Simulation summary

Ni2GeO4 (nickel orthogermanate) (Fd-3m, no. 227) by PBEsol (remark: without LO-TO splitting) → maximum zone-center phonon frequency (no LO-TO splitting) 673 1/cm
Cu2InGaTe4 (I-42m), +0.5% biaxial strain in the (001) plane by PBEsol (remark: without LO-TO splitting) → maximum zone-center phonon frequency (no LO-TO splitting) 211 1/cm
Ca2AsP7 (P1, no. 1) by PBEsol (remark: without LO-TO splitting) → maximum zone-center phonon frequency (no LO-TO splitting) 468 1/cm
wurtzite gallium monoarsenide (P6_3mc, no. 186), +4.5% shear strain between [0001] and [11-20] by GFN1-xTB (tight binding) (remark: without LO-TO splitting) → maximum zone-center phonon frequency (no LO-TO splitting) 217 1/cm; vs experiment: GaAs (P63mc): highest zone-centre phonon = 267 cm⁻¹ (nanostructure, Raman scattering at room temperature)
Ga3Al5As8 (P3m1, no. 156) by PBEsol (remark: without LO-TO splitting) → maximum zone-center phonon frequency (no LO-TO splitting) 379 1/cm
Li2YBiTe4 (P2/m, no. 10) by PBEsol (remark: without LO-TO splitting) → maximum zone-center phonon frequency (no LO-TO splitting) 218 1/cm
SnTiS2Se2 (P3m1) by rVV10 (remark: without LO-TO splitting) → maximum zone-center phonon frequency (no LO-TO splitting) 323 1/cm
ZrSi2CGe2 (Imm2, no. 44), -3% biaxial strain in the (100) plane by r2SCAN (remark: without LO-TO splitting) → maximum zone-center phonon frequency (no LO-TO splitting) 704 1/cm
InNbO4 (P21212) by PBEsol (remark: without LO-TO splitting) → maximum zone-center phonon frequency (no LO-TO splitting) 792 1/cm; vs experiment: InNbO4 (P2/c): highest zone-centre phonon = 817 cm⁻¹ (powder, Raman spectroscopy)
BeCd4S5 (I-4, no. 82), at 2 GPa by PBEsol (remark: without LO-TO splitting) → maximum zone-center phonon frequency (no LO-TO splitting) 527 1/cm
BiGaSb2S6 (R3m, no. 160) by r²SCAN+D3(BJ) (remark: without LO-TO splitting) → maximum zone-center phonon frequency (no LO-TO splitting) 301 1/cm
Ca3CdO4 (Pmmm) by r²SCAN+D3(BJ)-ATM (remark: without LO-TO splitting) → maximum zone-center phonon frequency (no LO-TO splitting) 471 1/cm
VIr (Pmma, no. 51) by HSE06 (remark: without LO-TO splitting) → maximum zone-center phonon frequency (no LO-TO splitting) 269 1/cm
titanium(IV) oxide-II (Pbcn, no. 60) by r²SCAN+D3(BJ)-ATM (remark: without LO-TO splitting) → maximum zone-center phonon frequency (no LO-TO splitting) 828 1/cm; vs experiment: TiO2 (rutile, P42/mnm): highest zone-centre phonon = 826 cm⁻¹ (single crystal, B2g mode)
Pb2SnSe2Te (P-3m1, no. 164), +3% biaxial strain in the (10-10) plane by SevenNet-0 (machine-learned potential) (remark: without LO-TO splitting) → maximum zone-center phonon frequency (no LO-TO splitting) 136 1/cm
AuGa (P6_3/mmc, no. 194), on the lattice of AuSn by HSE06 (remark: without LO-TO splitting) → maximum zone-center phonon frequency (no LO-TO splitting) 139 1/cm
MnFe2Si (Fm-3m), +3.6% shear strain between [110] and [001] by MACE-MPA-0 (machine-learned potential) (remark: without LO-TO splitting) → maximum zone-center phonon frequency (no LO-TO splitting) 324 1/cm
BaCa4Cd (P4/mmm, no. 123), +1.5% biaxial strain in the (001) plane by AM05 (remark: without LO-TO splitting) → maximum zone-center phonon frequency (no LO-TO splitting) 179 1/cm
CsKH2I4 (I422, no. 97), at 1 GPa by LDA (remark: without LO-TO splitting) → maximum zone-center phonon frequency (no LO-TO splitting) 1058 1/cm
MgHfF6 (C2/m, no. 12) by PBEsol (remark: without LO-TO splitting) → maximum zone-center phonon frequency (no LO-TO splitting) 655 1/cm
WRu2Zn (Fm-3m), at 10 GPa by PBEsol (remark: without LO-TO splitting) → maximum zone-center phonon frequency (no LO-TO splitting) 261 1/cm
Ga2Al2P3As (P3m1, no. 156) by PBEsol (remark: without LO-TO splitting) → maximum zone-center phonon frequency (no LO-TO splitting) 441 1/cm
Pt5Au (P4/mmm), at 10 GPa by PBEsol (remark: without LO-TO splitting) → maximum zone-center phonon frequency (no LO-TO splitting) 208 1/cm
WMoRh2 (I4/mmm, no. 139) by PET-OMAD-S (machine-learned potential) (remark: without LO-TO splitting) → maximum zone-center phonon frequency (no LO-TO splitting) 234 1/cm